Co2Ni2Cu4Al7 (P3m1), -3.6% biaxial strain in the (0001) plane by MACE-MPA-0 (machine-learned potential) -> volume 13.4 Å³ per atom
monoclinic Ge7C (C2/m) by GFN1-xTB (tight binding) -> volume 21.2 Å³ per atom
hcp Al by PBE -> volume 16.5 Å³ per atom [experimental value: Al (Fm-3m): volume = 16.60 Å³/atom (diffraction)]
δ-VN by r2SCAN -> volume 8.7 Å³ per atom [experimental value: volume = 8.82 Å³/atom (293 K, diffraction)]
monoclinic TiSiO4 (P2) by SevenNet-0+D3(BJ) (machine-learned potential) -> volume 15.8 Å³ per atom
thiospinel CoNi2S4, at 8 GPa by PBEsol -> volume 13.4 Å³ per atom
tetragonal Ba2PbSnO6 (P4/mmm), under uniaxial strain of +1% in the [110] direction by PET-OMAD-S (machine-learned potential) -> volume 15.0 Å³ per atom
CdIn2Se2Te2 (C2) by SevenNet-l3i5 (machine-learned potential) -> volume 34.1 Å³ per atom